ordered InTa0.5Nb0.5O4 [No. 3]
functional: TM
V/N: 12 Å³ per atom

Ga5CuTi4 [No. 83]
functional: r2SCAN+D3(BJ)-ATM
V/N: 15 Å³ per atom

Ta5Rh [P4/mmm]
functional: r2SCAN meta-GGA
V/N: 17 Å³ per atom

tetragonal MgF2
functional: GGA-PBEsol
V/N: 11 Å³ per atom
measured: volume 10.88 Å³/atom (diffraction)

SnPb6GeSe8 [Cm]
functional: DFT-LDA
V/N: 28 Å³ per atom

Ga2Ru4Sc3Hf3 [No. 139]
functional: GGA-PBEsol
V/N: 17 Å³ per atom

ordered Sc0.5In0.25Al0.25N [No. 99]
functional: PET-OMat-S (machine-learned potential)
V/N: 11 Å³ per atom

SrHN [No. 62]
functional: GGA-PBEsol
V/N: 14 Å³ per atom

Al4Cu [No. 166]
functional: r2SCAN meta-GGA
V/N: 15 Å³ per atom

Au2HoSi2 [No. 139]
functional: GGA-PBEsol
V/N: 18 Å³ per atom

cubic ZrCaF6 [No. 225]
functional: GGA-PBEsol
V/N: 19 Å³ per atom

Al3NiRhPt [No. 139]
functional: OFR2
V/N: 13 Å³ per atom